First-principles data

fergusonite LaNbO4 [C2/c] by revPBE → high-frequency dielectric constant ε∞ 4.54
perovskite RbMnF3 by DFT (PBE) → high-frequency dielectric constant ε∞ 2.64 [experiment: electronic permittivity 2.1 (300 K, infrared reflectivity)]
chalcostibite CuSbS2 by DFT (PBE) → high-frequency dielectric constant ε∞ 14.2
Sr2CuO2Cl2 [I4/mmm], at the r2SCAN geometry by r²SCAN with independent particles and HSE06's gap → high-frequency dielectric constant ε∞ 3.87 [experiment: electronic permittivity 3.8 (quoted experimental value)]
cubic NaClO3, lattice parameters and atomic positions from r2SCAN+rVV10 by DFT (r2SCAN) → high-frequency dielectric constant ε∞ 2.36 [experiment: electronic permittivity 2.26 (square of refractive index, labelled sodium D line)]
cubic CdTe by B3LYP → high-frequency dielectric constant ε∞ 7.44 [experiment: electronic permittivity 7.2 (cubic)]
Ca3Al2Si3O12 [Ia-3d] by DFT-LDA → high-frequency dielectric constant ε∞ 3.27
wurtzite AlN [P63mc] by r²SCANh → high-frequency dielectric constant ε∞ 4.09 [experiment: electronic permittivity 4.6]
chrysoberyl (BeAl2O4) by HSE06+D3 → high-frequency dielectric constant ε∞ 2.96
cassiterite (SnO2) by revPBE → high-frequency dielectric constant ε∞ 4.93 [experiment: electronic permittivity 3.9 (rutile)]
NaBrO3 [P213] by RPBE → high-frequency dielectric constant ε∞ 2.47
rock-salt LiCl by hybrid DFT (HSE06) → high-frequency dielectric constant ε∞ 2.83 [experiment: electronic permittivity 2.78]